DFT results

Formula; Symmetry; Case; expt.; Method; Remark; Result
Ag2ZnSiSSe3; Cm; -; -; DD-r2SCANH; -; computed smallest direct gap 1.934 eV
CaGeO₃ perovskite; Pnma; -1.5% biaxial strain in the (100) plane; unstrained CaGeO3 (Pnma): volume = 10.32 Å³/atom (diffraction); GGA-PBEsol; -; V/N 10.2 Å3/atom
ScGe2; Cmcm; -; -; r²SCAN; -; maximum distance from Ge to its first-shell neighbors 3.073 angstrom
TiRh₃; Pm3̄m; +3% uniaxial strain along [111]; -; PET-MAD-S 1.6 (machine-learned potential); -; "E(ε) − E(0) 14.26 meV per atom; uniaxial normal stress (compression negative) 10.58 GPa"
Zr₂Co₂Ag; Immm; +1.5% biaxial strain in the (001) plane, other dimensions held; -; EAM (force field); "doubtful: it relaxed to a cell whose proportions differ from the given one's by over 8%; without LO-TO splitting"; ω_max(Γ) 285 cm^-1
NbPt2Ni; C2/m; -; -; r²SCAN; -; V/N 14.6 Å3/atom
Al₃B₄N₇; R3m; -; -; PET-OMat-S (machine-learned potential); -; "lowest ω_opt(Γ) (< 0 if imaginary) 118.7 cm^-1; lattice thermal conductivity (κxx + κyy + κzz)/3 at 300 K 41.43 W/(m K); basal-plane (⊥ c) lattice thermal conductivity at T = 300 K 40.74 W/(m K); c-axis lattice thermal conductivity at 300 K 42.82 W/(m K); directionally averaged lattice thermal conductivity at 300 K without isotope scattering 42.25 W/(m K)"
TeCl3; Cm; at 6 GPa; -; rVV10; -; lowest ω_opt(Γ) (< 0 if imaginary) 61.86 cm^-1
Zr₅Cr; P4/mmm; -; -; r²SCAN; -; V/N 21.7 Å3/atom
HfTiAsP; P6̄m2; -; -; r²SCAN; -; "ab-plane electron-phonon resistivity at 300 K 31.43 μΩ·cm; phonon resistivity ρph parallel to c at T = 300 K 54.19 μΩ·cm; EPC constant λ 0.188; electronic mean free path at T = 300 K 8.737 nm"
Cs₂K₂Mg₄SbP₃; I4mm; on the lattice of Cs2K2Mg4SbAs3; -; r2SCANh; -; computed smallest direct gap 2.021 eV
SrSnP₂O₈; P3̄; -; -; r²SCAN; -; electron effective mass m* 0.61 m_e
Cd5HgS6; P31m; -; -; DFT-LDA; doubtful: it includes the strain energy of another functional's geometry; enthalpy of formation -0.59 eV per atom
Ti₆MoSn; Pm3̄; -; -; optB88-vdW; -; enthalpy of formation -0.11 eV per atom
Ba₂AuCu₂; R3̄m; on the lattice of Ba2RhCu2; -; GGA-PBEsol; -; c-axis resistivity–mean free path product 33.63 10⁻¹⁶ Ω m²
SrPdSb; P6̄m2; -; -; SCAN; -; enthalpy of formation -1.04 eV per atom